With LDA, we obtain for Ba3Cd4Au4 (space group Immm) a DOS within ~0.4 eV of EF of 0.489 states/eV per atom.
Calculations on ZrNb3Ti2Ge4 (space group Amm2) with r²SCAN yield a DOS within ~0.4 eV of EF of 0.401 states/eV per atom and an alloy formation enthalpy from the P4/mbm parent compounds Zr2TiGe2 and Nb2TiGe2 of -0.086 meV atom⁻¹.
With r2SCAN+SOC, we obtain for an Au-for-Sn substitution (Au_Sn) in Ti2Sn (space group P63/mmc) (1 in 12) a DOS within ~0.4 eV of EF of 0.876 states/eV per atom.
Calculations on Zn substituting for Pt in Hf2V3Pt (space group R-3m) (1 in 4) with r²SCAN yield a DOS within ~0.4 eV of EF of 0.869 states/eV per atom.
With r2SCAN+rVV10, we obtain for a neutral Pt-site vacancy (V_Pt) (next to 12 Pt) in Pt7Ge (space group Fm-3m) (32-atom cell) a DOS within ~0.4 eV of EF of 0.899 states/eV per atom.
With HSE06, we obtain for neutral interstitial Zn (Zn_i) in LaAg4Zn8 (space group C2/m) (26-atom cell) a DOS within ~0.4 eV of EF of 0.308 states/eV per atom.
With mBEEF, we obtain for an As-for-Te substitution (As_Te) (next to 2 Mn and 1 Ti) in a sheet of Ti2MnTe6 (1 in 18) a DOS within ~0.4 eV of EF of 0.343 states/eV per atom and a largest atomic spin magnetic moment of 3.534 μ_B.
With rev-vdW-DF2, we obtain for HfZrSn (space group P31m) a DOS within ~0.4 eV of EF of 0.629 states/eV per atom.
Calculations on a Sb-for-Se substitution (Sb_Se) in Ta3ReS6Se2 (space group Cm) (1 in 4) with HSE06+D3(BJ) yield a DOS within ~0.4 eV of EF of 0.189 states/eV per atom.
With HSE06, we obtain for a Mn-for-vanadium substitution (Mn_V) in Ta2VMoC2 (space group P3m1) (1 in 4) (remark: doubtful: the average over energy may be far from the value at the Fermi level itself, and can even change the other way) a DOS within ~0.4 eV of EF of 0.355 states/eV per atom.
Calculations on Hf3NbAl2 (space group P-3m1) with GGA-PBEsol yield a DOS within ~0.4 eV of EF of 0.785 states/eV per atom.
With BLYP, we obtain for Mg2Ir3Zn3 (space group Amm2) a DOS within ~0.4 eV of EF of 0.522 states/eV per atom.
With GGA-PBEsol, we obtain for a Si-for-C substitution (Si_C) (site 5 of 5) in TaNb9C5 (space group P3m1) (20% Si) a DOS within ~0.4 eV of EF of 0.569 states/eV per atom.
Calculations on Ni3AuSb8 (space group R-3) with r²SCAN yield a DOS within ~0.4 eV of EF of 0.370 states/eV per atom.
With r²SCAN, we obtain for a Cd-for-Cu substitution (Cd_Cu) (site 1 of 3) in Pt3Cu5 (space group Cmmm) (1 in 20) a DOS within ~0.4 eV of EF of 0.603 states/eV per atom.
With r2SCAN+SOC, we obtain for an In-for-Ga substitution (In_Ga) (next to 8 Ga and 4 La) in LaScGa6 (space group P4/mmm) (1 in 24) a DOS within ~0.4 eV of EF of 0.418 states/eV per atom.
Calculations on Al3NAsSb (space group Cm) with r²SCAN yield a DOS within ~0.4 eV of EF of 0.178 states/eV per atom.
Calculations on Ta substituting for Nb (site 1 of 2) in HfNbN2 (space group P-6m2) (1 in 12) with r²SCAN yield a DOS within ~0.4 eV of EF of 0.287 states/eV per atom.
With BEEF-vdW, we obtain for TiAl5 (space group C2/m) a DOS within ~0.4 eV of EF of 0.636 states/eV per atom.
With r²SCAN, we obtain for Ir substituting for Ru (site 2 of 2) in NbRu3 (space group I4/mmm) (1 in 24) a DOS within ~0.4 eV of EF of 0.993 states/eV per atom.
Calculations on a neutral Hf-site vacancy (V_Hf) (site 1 of 2) in Hf4InTe8 (space group R-3m) (26-atom cell) with optB86b-vdW yield a DOS within ~0.4 eV of EF of 0.320 states/eV per atom.
Calculations on Fe2NiZnN (space group P4/mmm) with LDA yield a DOS within ~0.4 eV of EF of 0.733 states/eV per atom, a spin polarization near EF of -39.67 % and a largest atomic spin magnetic moment of 2.228 μ_B.
Calculations on a neutral C vacancy (next to 6 Hf) in Hf4MoC3N2 (space group R-3m) (30-atom cell) with SG4 yield a DOS within ~0.4 eV of EF of 0.308 states/eV per atom.
Calculations on La2NiO4 (space group Cmce) with HSE06 (remark: doubtful: it relaxed to a cell whose proportions differ from the given one's by over 8%) yield a DOS within ~0.4 eV of EF of 0.000 states/eV per atom and a largest atomic spin magnetic moment of 1.725 μ_B. Measurements on it find an ordered moment of 1.7 μB (for Ni, roughly, by neutron diffraction).